Computed values

Task: estimate the GGA-PBE result for the (100) surface plane of RuPtO4 in Cmmm, orthorhombic (12.9 Å film).
Answer: magnetic moment 0.12 μB/atom

Task: estimate the GGA-PBE result for a slab cut parallel to the (111) plane of Fe3Ge (about 8 Å thick).
Answer: magnetic moment 1.67 μB/atom

Task: estimate the WC result for a slab cut parallel to the (110) plane of CoPt (about 11 Å thick, with Pd for the outermost Pt).
Answer: magnetic moment 1.14 μB/atom

Q: What does GGA-PBE give for B2 CoFe?
A: The magnetic moment is 2.26 μB/atom.
In experiments on CoFe (Pm-3m), the saturation moment per atom is 2.4 μB (nearly complete atomic order).

Q: What does GGA-PBEsol give for the (100) surface plane of RuCoAl in I4mm, tetragonal (7.1 Å film)?
A: The magnetic moment is 0.46 μB/atom.

Q: What does GGA-PBE give for a slab cut parallel to the (001) plane of Ni2Cu3 (about 12 Å thick ({110} on the underlying cubic axes), with Rh for the outermost Cu)?
A: The magnetic moment is 0.22 μB/atom.

Task: estimate the GGA-PBE result for the (110) surface plane of Heusler Co2MnSi in Fm-3m, cubic (3.9 Å film).
Answer: magnetic moment 1.10 μB/atom

Task: estimate the LDA (VWN) result for the (110) surface plane of L10 NiPt (7.7 Å film).
Answer: magnetic moment 0.48 μB/atom

Task: estimate the r²SCAN result for Fe3Sn in Fm-3m, cubic.
Answer: magnetic moment 1.81 μB/atom
In experiments on Fe3Sn (P63/mmc), the saturation moment per atom is 1.7 μB (single crystal, 2 K, SQUID magnetometry).

Task: estimate the GGA-PBE result for the (010) surface of Fe3Pd in Cmmm (8.4 Å film).
Answer: magnetic moment 2.13 μB/atom

Task: estimate the GGA-PBEsol result for the (100) surface plane of FePtPd2Ni2 in C2, monoclinic (4.3 Å film).
Answer: magnetic moment 0.91 μB/atom

Task: estimate the DFT-LDA result for the (110) surface plane of CoCuAl in F-43m, cubic (5.8 Å film).
Answer: magnetic moment 0.20 μB/atom

Task: estimate the rev-vdW-DF2 result for the (001) surface plane of B27 FeB (9.9 Å film).
Answer: magnetic moment 0.76 μB/atom

Task: estimate the GGA-PBEsol result for CoPt2Ni2 in Imm2, orthorhombic.
Answer: magnetic moment 0.79 μB/atom

Task: estimate the PBE+D3(BJ) result for VSnSSe3 in Cm.
Answer: magnetic moment 0.10 μB/atom

Q: What does rVV10 give for a two-dimensional structure of VSnS4 in C2/m, monoclinic (1 layer)?
A: The magnetic moment is 0.13 μB/atom.